Computed values

[r2SCAN] Mg3Nb6O11 (magnesium niobium oxide) (P-3m1, No. 164) (remark: without LO-TO splitting): highest zone-center phonon frequency = 709 cm⁻¹
[r2SCANh] K2NiF4-type ZrBa2O4: volume = 16.8 Å³ per atom [experiment: volume = 17.16 Å³/atom (diffraction)]
[Boltzmann equation in r2SCAN] Al3AgAs2Te2 (P-4m2, No. 115): share of the lattice thermal conductivity that is tunnelling between modes at 300 K by the Boltzmann equation in r2SCAN = 3.00 %, ratio of the best direction's lattice thermal conductivity to the worst's at 300 K by the Boltzmann equation in r2SCAN = 3.00, lattice thermal conductivity in its worst direction at 300 K by the Boltzmann equation in r2SCAN = 1.19 W/(m K), mean width of the phonons, as a share of their frequency, in r2SCAN at 300 K = 1.9 %, mean lattice thermal conductivity in r2SCAN at 300 K = 2.77 W/(m K)
[HSE06] AlSr3O4F (I4/mcm, No. 140): calculated least direct gap = 6.30 eV, calculated band gap with spin-orbit coupling = 5.91 eV, density = 4.86 g/cm³, energy above competing phases = 2 meV/atom
[Boltzmann equation in r2SCAN] ZnCu2SiTeS3 (Cm, No. 8): share of the lattice thermal conductivity that is tunnelling between modes at 300 K by the Boltzmann equation in r2SCAN = 1.70 %, ratio of the lattice thermal conductivity in r2SCAN at 300 K in the best direction to that in the worst = 1.27, lattice thermal conductivity in r2SCAN at 300 K in the worst direction = 5.12 W/(m K), mean width of the phonons, as a share of their frequency, in r2SCAN at 300 K = 2.9 %, mean lattice thermal conductivity at 300 K by the Boltzmann equation in r2SCAN = 5.65 W/(m K)
[Boltzmann equation in r2SCAN, with Na's mass set to 107.9] scheelite-type TcNaO4, temperature: 300, mass of: Na, mass: 107.9: mean lattice thermal conductivity at 300 K by the Boltzmann equation in r2SCAN, with one element's mass changed = 0.80 W/(m K), lattice thermal conductivity in its best direction at 300 K by the Boltzmann equation in r2SCAN, with one element's mass changed = 0.84 W/(m K), lattice thermal conductivity in its worst direction at 300 K by the Boltzmann equation in r2SCAN, with one element's mass changed = 0.72 W/(m K), ratio of the best direction's lattice thermal conductivity to the worst's at 300 K by the Boltzmann equation in r2SCAN, with one element's mass changed = 1.17, mean lattice thermal conductivity with one isotope of each element at 300 K by the Boltzmann equation in r2SCAN, with one element's mass changed = 0.81 W/(m K), mean width of the phonons, as a share of their frequency, at 300 K by the Boltzmann equation in r2SCAN, with one element's mass changed = 6.23 %
[full matrix elements in PBEsol, on HSE06's bands] defect chalcopyrite CdGa2Se4 (I-4): electron mobility from full matrix elements = 500 cm²/(V s)
[r2SCAN] Zn3Ga2O6 (R3m): shear modulus = 51 GPa, Young's modulus = 139 GPa
[PBE0] KNdC2O6 (Pmn21, No. 31): volume = 13.7 Å³ per atom
[r2SCAN] Pd3Si (palladium silicide) (Pnma, No. 62): bulk modulus = 175 GPa
[PBEsol] ScHfGe4 (Amm2), compare: mixture: volume in PBEsol = 17.54 Å³ per atom, formation energy in PBEsol = -0.626 eV per atom
[r2SCAN] SrMgSi (strontium magnesium silicide) (Pnma, No. 62): formation energy = -0.47 eV per atom